Simulation summary

## SrCr2As2 (#139), uniaxially strained by +3.6% along [001], zero transverse strain
r²SCAN results
remark: doubtful: it relaxed to a cell whose proportions differ from the given one's by over 8%
electronic density of states near the Fermi level (within about 0.2 eV): 0.701 states/eV per atom
maximum atom-resolved spin moment: 3.456 Bohr magnetons
strain-induced change in total energy: 4.492 meV/atom
uniaxial normal stress (compression negative): 1.892 GPa
lab value: unstrained SrCr2As2 (I4/mmm): ordered moment = 1.9 μB (polycrystal, for Cr, 12 K, neutron powder diffraction)

## Pt5InAs (#123)
GGA-PBE results
volume: 16.8 Å^3/atom

## CaZrO3 (#8)
rigid-ion Morse (force field) results
lowest optical phonon frequency at Γ (imaginary shown as negative): 52.39 cm^-1

## WTe2, sheet
GGA-PBEsol results
average two-dimensional elastic modulus E2D: 95.04 N/m